## Ba2Si3Ge(010) slab (#44), thickness t = 7.1 Å
GGA-PBEsol results
⟨dNN⟩: 2.667 angstrom
z_max − z_min of the slab's atomic positions: 4.609 angstrom
minimum distance between any two atoms: 2.339 angstrom

## α-tin(111) slab (#227), H-capped slab of thickness 11.3 Å
optB88-vdW results
remark: doubtful
work function: 4.73 eV

## NiAl3 (R-3m), (11-20) surface, 7.1 Å film
GGA-PBEsol results
E_surf: 1.44 J/m2

## tetragonal thallium indium diselenide(101) slab, thickness t = 10.4 Å
HSE06@PBE results
calculated energy band gap: 1.84 eV
experiment: bulk TlInSe2 (I4/mcm): band gap 1.22 eV (single crystal, 300 K, indirect)

## FeGa2S4 (P-3m1)
MACE-MPA-0 (machine-learned potential) results
remark: doubtful: it includes the strain energy of another functional's geometry
formation energy per atom: -0.53 eV per atom

## MgZnO2 (#156), neutral missing magnesium atom, 36-atom simulation cell
GGA-PBEsol results
total spin moment ms of the cell: 2 Bohr magnetons
largest single-site spin moment (m_max): 0.260 Bohr magnetons

## CaNi2Ge2(100) slab (#139), thickness t = 8.1 Å
GGA-PBE results
work function: 3.76 eV

## LiLa5Si4 (#38)
GGA-PBEsol results
mean density of states in a window of roughly ±0.4 eV centred on EF: 0.814 states/eV per atom

## lanthanum tantalate (#36), neutral missing oxygen atom (site 2 of 4), 24-atom simulation cell
GGA-PBEsol results
average outward relaxation of the first-neighbor shell around the defect: -0.054 angstrom
maximum host-atom displacement: 0.113 angstrom

## Al5GaNP2As3 (#8)
r2SCAN meta-GGA results
electron band mass: 0.16 m_0

## 3R-molybdenum disulfide (#160), 2D sheet, 2 layers thick
DFT-LDA results
remark: doubtful
ionization energy: 5.50 eV
experiment: MoS2 (2H monolayer, P63/mmc): ionisation energy 6.02 eV (monolayer, UPS)

## AlGaF6 (#148), neutral gallium self-interstitial, 32-atom host supercell, chemical potentials taken from the elemental phases
GGA-PBE results
remark: doubtful
defect formation energy: 4.27 eV

## Pb2SSe (#59), arsenic-for-selenium substitution, 1 out of 8
GGA-PBE results
remark: doubtful
substitution energy: 1.46 eV

## diamond cubic silicon
PBE0 results
calculated energy band gap: 1.89 eV
experiment: band gap 1.12 eV (cubic, 298 K)

## Ta2V2C3N (#42)
GGA-PBEsol results
formation energy per atom: -0.44 eV per atom

## sodium orthovanadate(100) slab (#121), thickness t = 10.0 Å
r2SCAN meta-GGA results
electron affinity χ: 2.26 eV